First-principles data

r2SCAN meta-GGA run on CsLaAu4 (space group P6/mmm) finished: volume per atom = 29.5 Å³ per atom
r2SCAN meta-GGA run on DyRh4B4 (space group P42/nmc) finished: volume per atom = 11.6 Å³ per atom
r2SCAN meta-GGA run on Sr₃PO₄N (space group Fmm2) finished: volume per atom = 14.3 Å³ per atom
r2SCAN meta-GGA run on zircon-type scandium phosphate (space group I4₁/amd) finished: volume per atom = 10.5 Å³ per atom; vs experiment: volume = 10.50 Å³/atom (diffraction)
r2SCAN meta-GGA run on Sc5TaN6 (space group C2/m) finished: volume per atom = 11.1 Å³ per atom
HSE06+D3 run on HgSeSO₇ (space group P2₁) finished: volume per atom = 15.3 Å³ per atom
DFT (PBE) run on BaMo₂P₂ (space group I4/mmm) finished: volume per atom = 21.0 Å³ per atom
r2SCAN meta-GGA run on ScGaO3 (space group P63/mmc) finished: volume per atom = 11.0 Å³ per atom
r2SCAN meta-GGA run on CaMg₂Al₂₀ (space group Cmcm) finished: volume per atom = 17.8 Å³ per atom
HSE06 hybrid DFT run on CrGeTe₂ (space group P4/mmm) finished: volume per atom = 24.8 Å³ per atom
r2SCAN meta-GGA run on Nd₃Lu₄Mg₁₃ (space group R3m) finished: volume per atom = 25.6 Å³ per atom
r2SCAN+rVV10 run on alpha-MgCl2 (space group R-3m) finished: volume per atom = 22.0 Å³ per atom; vs experiment: volume = 21.88 Å³/atom (diffraction)
r2SCAN meta-GGA run on KPt₂P₂ (space group C2/m) finished: volume per atom = 22.0 Å³ per atom
r2SCAN+rVV10 run on LuOs2Si2 (space group I4/mmm) finished: volume per atom = 16.1 Å³ per atom
r2SCAN meta-GGA run on CaCuAl9 (space group P4/nmm), no spin finished: volume per atom = 17.3 Å³ per atom
r2SCAN meta-GGA run on Nb₃P₄S₃ (space group Im3̄m) finished: volume per atom = 16.5 Å³ per atom
r2SCAN+rVV10 run on BaGaSiH (space group P3m1) finished: volume per atom = 20.4 Å³ per atom; vs experiment: volume = 21.11 Å³/atom (diffraction)
r2SCAN meta-GGA run on Sr2ZnBeO4 (space group I-4) finished: volume per atom = 12.7 Å³ per atom
DFT (PBE) run on LaIr (space group Cmcm) finished: volume per atom = 24.3 Å³ per atom
DFT-LDA run on YMg2Si2 (space group P4/mmm) finished: volume per atom = 19.1 Å³ per atom
rev-vdW-DF2 run on ZrNBr (space group Pmmn) finished: volume per atom = 21.6 Å³ per atom; vs experiment: volume = 21.37 Å³/atom (diffraction)
r2SCAN+rVV10 run on KTi₂As₂H (space group P4/mmm) finished: volume per atom = 19.6 Å³ per atom
r2SCAN+rVV10 run on Pt₂Ag₇ (space group P3̄m1) finished: volume per atom = 16.3 Å³ per atom
r2SCAN+rVV10 run on AlGe₆VO₁₆ (space group Pmmm) finished: volume per atom = 9.2 Å³ per atom
r2SCAN+rVV10 run on MgBeSe₂ (space group Pna2₁) finished: volume per atom = 21.2 Å³ per atom
r2SCAN meta-GGA run on DyCoSi₃ (space group I4mm) finished: volume per atom = 15.4 Å³ per atom
r2SCAN meta-GGA run on YLF (YLF) finished: volume per atom = 11.9 Å³ per atom; vs experiment: volume = 11.93 Å³/atom (diffraction)
r2SCAN meta-GGA run on Be₂(PO₄)I (space group R3̄) finished: volume per atom = 15.7 Å³ per atom
r2SCAN+rVV10 run on YCu₂ (space group Imma) finished: volume per atom = 17.4 Å³ per atom; vs experiment: volume = 18.07 Å³/atom (diffraction)
r2SCAN+rVV10 run on tetragonal thallium pertechnetate finished: volume per atom = 17.2 Å³ per atom
r2SCAN meta-GGA run on murashkoite (iron monophosphide), spin-unpolarized finished: volume per atom = 11.1 Å³ per atom; vs experiment: FeP (Pnma): volume = 11.80 Å³/atom (diffraction)
r2SCAN meta-GGA run on Nd₃Tm₄Mg₁₃ (space group P4mm) finished: volume per atom = 25.9 Å³ per atom